DFT results

At the PBEsol level, a (0001) slab of corundum-type indium sesquioxide (R-3c, No. 167) (9.7 Å slab) shows an electron affinity of 5.12 eV. As measured, In2O3 (Ia-3) has an electron affinity of 4.5 eV.
According to PBE+D3(BJ), an atomically thin sheet of GaInS2 (P-3m1, No. 164) (number of layers: 2) has an average nearest-neighbor distance of 2.446 Å, a thickness between the outermost atoms of 12.87 Å and an average interlayer spacing of 8.033 Å.
According to HSE03, a (001) slab of rock-salt lead monoselenide (18.3 Å slab) has an electron affinity of 3.57 eV. In the lab, PbSe (Fm-3m) shows an electron affinity of 4.2 eV.
At the PET-OMat-S (machine-learned potential) level, the (100) surface of SrAl4 (I4/mmm) (13.2 Å film) shows a surface energy γ of 0.74 J/m².
According to optB88-vdW, the (10-10) surface of In (P63/mmc) (8.6 Å film) has a N(E) within ~0.2 eV of EF of 0.494 states/eV per atom.
At the MACE-MPA-0 (machine-learned potential) level, a (100) slab of zinc metasilicate (C2/m, No. 12) (11.8 Å slab) shows a surface energy γ of 1.46 J/m².
According to PBE+D3(BJ), Mo2Zr2S7Br (Cm, No. 8) (widely separated impurity pair) has a pair interaction energy (negative = attractive) of 1.178 eV.
At the r²SCAN level, nitrogen at the carbon position (N(C)) (next to 1 Nb and 3 Si) in NbSiC2 (P63mc, No. 186) (substitution level 1/16) shows an energy of substitution of -1.01 eV.
At the PBE level, an atomically thin sheet of MoWO6 (Pm, No. 6) (1-layer-thick film) (remark: doubtful) shows an ionisation energy of 8.10 eV.
At the PBE+U level, tetragonal spinel zinc manganese oxide (remark: not the ground state) shows a maximum local spin moment of 3.851 μ_B.
According to MACE-MPA-0 (machine-learned potential), Sn2Hf2CaSr3O12 (P-4, No. 81) has a formation energy of -2.96 eV/atom.
According to PBE, Si7Ge (P-43m) has a crystallographic density Dx of 2.689 g cm⁻³, an average nearest-neighbor distance of 2.377 Å, a cell length a of 5.499 Å, an average distance from Ge to its 4 nearest neighbors of 2.409 Å and an average distance from Si to its 4 nearest neighbors of 2.377 Å.
At the PBEsol level, a neutral missing magnesium atom (v(Mg)) (site 1 of 2) in BiMg2Sb3O12 (Cmm2, No. 35) (calculated in a cell of 36 atoms) (remark: doubtful: the moment doesn't fit the electron count, so bands are partly filled on this k-mesh) shows a cell spin magnetic moment of 0.972 μ_B and a maximum local spin moment of 0.351 μ_B.
According to PBE+D3(BJ), a neutral W-on-Nb antisite in NbWS4 (Pmmn) (24-atom cell) has an average nearest-neighbor outward relaxation at the defect site of -0.035 Å and a maximum host-atom displacement Δr_max of 0.038 Å.
At the PBE level, hafnium at the niobium position (Hf(Nb)) in NbTaC (P3m1, No. 156) (x_Hf = 16.7%) shows a cell length a of 3.138 Å, a cell parameter along the c axis of 5.003 Å, a ⟨dNN⟩ (dopant site, 3-fold coordination) of 2.264 Å and a relative variation of the volume per atom of 1.133 %.
At the r2SCAN+D3(BJ) level, an atomically thin sheet of o-silicon diphosphide (Pbam, No. 55) (number of layers: 2) shows an electron effective mass m* of 0.26 m_0.
According to rev-vdW-DF2, a neutral germanium-on-antimony antisite defect (Ge(Sb)) (site 2 of 2) in a sheet of GeSb2Se4 (calculated in a cell of 28 atoms) (remark: doubtful) has a cell spin magnetic moment of 0.284 μ_B and a maximum local spin moment of 0.027 μ_B.
According to LDA, RuZrBa2O6 (C2/m, No. 12) (remark: doubtful: it includes the strain energy of another functional's geometry) has a formation energy of -2.71 eV/atom.
According to revPBE, a (001) slab of PdCoSi2 (P21, No. 4) (9.2 Å slab) (remark: doubtful: it includes the strain energy of another functional's geometry) has a surface energy γ of 1.14 J/m².
According to PBE, a (110) slab of AlNiRuTi (P4mm, No. 99) (4.3 Å slab) has a calculated E_gap of 0.00 eV.
According to PBE, a (110) slab of zinc-blende gallium bismide (6.7 Å slab) has a N(E) within ~0.2 eV of EF of 0.160 states/eV per atom.
At the PBE level, Sn2SiGeO8 (Immm, No. 71) (remark: doubtful: it includes the strain energy of another functional's geometry) shows an alloy formation enthalpy from the Cmmm parent compounds SnGeO4 and SnSiO4 of 3.140 meV/atom.
At the HSE06@PBE level, the (11-20) surface of Ca2NCl (P-3m1) (3.6 Å film) shows an electron affinity of 1.69 eV.
According to PBE0@PBE, a (001) slab of rutile tin(IV) oxide (P42/mnm, No. 136) (6.4 Å slab) has a calculated E_gap of 3.16 eV. When bulk SnO2 (P42/mnm) is measured, the band gap is 3.62 eV (300 K).
According to r2SCAN+D4, an atomically thin sheet of Ga3InSe4 (P21/m, No. 11) (1-layer-thick film) (remark: doubtful) has an ionisation energy of 6.04 eV.
According to LDA, Ba4Hf2Zr2S11O (I4/mmm) has an electron effective mass m* of 0.22 m_0.
According to SCC-DFTB (tight binding), a (111) slab of 3C-metallic silver (14.0 Å slab) has a N(E) within ~0.2 eV of EF of 0.349 states/eV per atom.
According to HSE06@PBE, a (110) slab of zinc-blende SiGe (9.8 Å thick hydrogen-passivated film) has an electron affinity of 3.15 eV.
At the HSE06@PBE level, a (110) slab of rutile-type silicon(IV) oxide (14.8 Å slab) shows an electron affinity of 3.37 eV. Measurements on SiO2 (phase not stated) find an electron affinity of 0.9 eV.
According to PET-MAD-S 1.6 (machine-learned potential), HfSi2N4 (I-42d) has a formation energy of -1.36 eV/atom.
At the PBEsol level, monoclinic hafnium dioxide shows a cell length a of 5.099 Å, a unit-cell parameter b of 5.174 Å, a cell parameter along the c axis of 5.265 Å and a conventional-cell β of 99.59 °. Experimentally, HfO2 (P21/c) has a = 5.116, b = 5.172, c = 5.295 Å (on the paper's own axes).
According to PBE, Ni6IrCoGe4Si4 (Pm, No. 6) has a formation energy of -0.41 eV/atom.